Computed values

* CsCl2F (R3m): r²SCAN+rVV10 net magnetization 0.0 μ_B/atom
* MnGe (P6/mmm): r²SCAN net magnetization 1.1 μ_B/atom [observed: MnGe (cubic B20 (FeSi type), P213): saturation moment per atom 1 μB (ceramic, high-field magnetisation)]
* B11 TiAu (P4/nmm): PBEsol net magnetization 0.0 μ_B/atom
* Hf6AlN (R-3): r²SCAN net magnetization 0.0 μ_B/atom
* SrSn3 (R-3m): PBEsol net magnetization 0.0 μ_B/atom
* MnVOF5·4H2O (P21): r²SCAN+U+rVV10 (remark: the magnetic order is undecided) net magnetization 0.0 μ_B/atom
* CaPdBi2 (P4/nmm): r²SCAN net magnetization 0.0 μ_B/atom
* La3Pd4Sb4 (Immm): r²SCAN net magnetization 0.0 μ_B/atom